Computed values

Measurements on Si3N4 (P63/m) find a volume of 10.39 Å³/atom (150 K, diffraction). With vdW-DF, we obtain for willemite-II silicon nitride a volume of 10.0 Å^3/atom.
Calculations on Au2CuCl3 in P-3m1, trigonal with PBEsol yield a volume of 18.2 Å^3/atom.
With MACE-MPA-0 (machine-learned potential), we obtain for CdMn2Te3 in P3m1 (-1% uniaxial strain along [0001]) a volume of 26.0 Å^3/atom.
Calculations on IrCoSi2 in P21, monoclinic (+1.2% axial strain in the [001] direction) with PBE yield a volume of 12.4 Å^3/atom.
Calculations on VW2SiGe5 in Cm, monoclinic with PBE yield a volume of 15.1 Å^3/atom.
With LDA, we obtain for TaVC2 in P63mc, hexagonal a volume of 11.7 Å^3/atom.
Calculations on ordered KSn0.5Ge0.5Cl3 in Pm, monoclinic (biaxial ε∥ = +1.5%, (100) plane) with PBEsol yield a volume of 30.0 Å^3/atom.
Calculations on ZrNi4As2 in P42/mnm, tetragonal (biaxial ε∥ = -1%, (001) plane) with PBEsol yield a volume of 12.9 Å^3/atom.